Calculated properties

Experimentally, unstrained PbTiO3 (P4mm) has a volume of 12.67 Å³/atom (158 K, diffraction). Within PET-OMat-S (machine-learned potential), macedonite (lead titanate) ((110) in-plane biaxial strain of -0.5%) (remark: doubtful: it relaxed to a cell whose proportions differ from the given one's by over 8%) is found to have a volume of 13.9 Å³/atom.

Zr<sub>2</sub>AlC MAX phase (3 GPa) was studied in r2SCAN, where its density of states within about 0.2 eV of the Fermi level equals 0.318 states/eV per atom.